Calculated properties

compound, space group, case, theory, remark, V/N [Å3/atom], measured
cubic BiRhSe, #198, +2% biaxial strain in the (111) plane, DFT-r2SCAN, -, 22, -
monoclinic BiLaRb2S4, #10, -, DFT-r2SCAN, -, 30, -
orthorhombic AlInS2Se, #36, +3% biaxial strain in the (010) plane, MACE-MPA-0+D3(BJ) (machine-learned potential), -, 24, -
hexagonal close-packed Ta, -, -, DFT-PBEsol, -, 18, "Ta (P-421m): volume 18.44 Å³/atom (295 K, diffraction)"
monoclinic Ga3In2P4As, #8, -2% uniaxial strain along [100], GFN1-xTB (tight binding), -, 24, -
Na2TlSbO4, I-42m, -, DFT-HSE06, -, 17, -
cubic AlIrTiSr, #216, -, N12, -, 18, -
monoclinic HgAg2SiSe2Te2, #6, -1.2% uniaxial strain along [001], DFT-PBEsol, -, 28, -
orthorhombic Ga2Co3Ni3, #47, -, DFT-PBEsol, -, 11, -
trigonal Sn2ZrS6, #162, P-31m order with 33% unlike pairs, r2SCAN+D3(BJ), -, 23, -
trigonal Pt2ZrSSe5, #156, -, r2SCAN+D3(BJ), -, 22, -
tetragonal Cu5PO4Te, #129, -, AM05, -, 13, -
CdHfF6, R-3, -, DFT-r2SCAN, doubtful: it relaxed to a cell whose proportions differ from the given one's by over 8%, 16, -
orthorhombic Pt2Co3Fe3, #25, -, MACE-MPA-0 (machine-learned potential), -, 13, -
trigonal Al2ScBa3O9, #164, -, CHGNet 0.3.0 (machine-learned potential), -, 13, -
rhombohedral PbMo3Nb3Ge, #146, -, PET-OMAD-S (machine-learned potential), -, 17, -
BaSiN2O8, C2/m, -, DFT-PBEsol, -, 11, -
monoclinic CoMo4Ti, #12, -, DFT-PBEsol, -, 15, -
orthorhombic Ni3Te2, #63, -, PET-OMat-S (machine-learned potential), -, 17, Ni3Te2 (P21/m): volume 17.41 Å³/atom (diffraction)
orthorhombic Cu5Ni, #65, -, DFT-PBEsol, -, 11, -
CaPb2Hf3O9, Cmmm, at 4.5 GPa, DFT-PBEsol, -, 13, -
tetragonal Pd9MnTa2, #139, -, MACE-MPA-0 (machine-learned potential), not the ground state, 16, -
MgHg4Se2Te3, R3m, -, MACE-MPA-0 (machine-learned potential), -, 34, -
trigonal SnTeSe, #156, -, r2SCAN+D3(BJ), -, 29, -
monoclinic TiHfSiGe, #11, -, PET-OMat-S (machine-learned potential), -, 17, -
orthorhombic Au2V, #63, -, DFT-HSE06, -, 17, volume 15.93 Å³/atom (diffraction)
tetragonal Al2Nb3, #127, at 10 GPa, DFT (LDA), -, 16, -
rhombohedral Al4Cu2Ag, #166, -, DFT-PBEsol, -, 16, -
tetragonal Ni9CoPt2, #123, -, MACE-MPA-0 (machine-learned potential), -, 12, -
tetragonal Al3ReTi2Sc2, #119, -, DFT-PBEsol, -, 17, -
C8H5IN4, P-1, at 3 GPa, r2SCAN+rVV10, -, 10, -
monoclinic SnTiSSe3, #8, -, rev-vdW-DF2, -, 24, -